Calculated properties

* NaCl-type LaS: r2SCAN+rVV10 mean atomic volume 25.2 A^3/atom; vs measured: volume = 24.24 Å³/atom (diffraction)
* ScHfO<sub>3</sub>F [#14]: r²SCAN ⟨γ⟩_Wulff 1.07 J/m², fractional area of the dominant set of symmetry-equivalent faces on the Wulff polyhedron 44 %, ECS flatness 1.55, elongation of the Wulff shape 1.03, sphericity of the Wulff shape 0.87, formation energy of a 5-nanometer particle -3.832 eV per atom
* Ti2In5 [P4/mbm]: r²SCAN mean atomic volume 21.6 A^3/atom
* Ta4Ni25 [I-43m]: r²SCAN ρ 11.03 g cm⁻³, energy relative to competing phases 72 meV/atom, crystal binding energy relative to isolated atoms 5.22 eV per atom, density of states at the Fermi energy 1.10 per eV per atom
* ScNi<sub>4</sub>As<sub>2</sub> [#166]: r²SCAN formation energy per atom -0.52 eV per atom
* TiW<sub>3</sub>C<sub>4</sub>(10-11) surface [#160]: r²SCAN γ<sub>surf</sub> 3.60 J/m²
* BeGaB<sub>3</sub>O<sub>7</sub>(111) surface [#11]: r²SCAN γ<sub>surf</sub> 1.12 J/m²
* CuCd2GaTe4 [I-42m]: HSE06+D3 magnetization M 0.00 Bohr magnetons per atom
* Pt<sub>10</sub>Au<sub>3</sub>Zn<sub>3</sub> [#12]: r²SCAN mean atomic volume 15.3 A^3/atom
* MnAl<sub>3</sub>Cr<sub>4</sub>O<sub>12</sub> [#2]: r2SCAN+U mean atomic volume 9.3 A^3/atom
* TiSnO<sub>3</sub> [#182]: r2SCAN+rVV10 mean atomic volume 15.2 A^3/atom
* BiRhTi<sub>4</sub>Sn<sub>14</sub>O<sub>40</sub> [#2]: r2SCANh magnetization M 0.03 Bohr magnetons per atom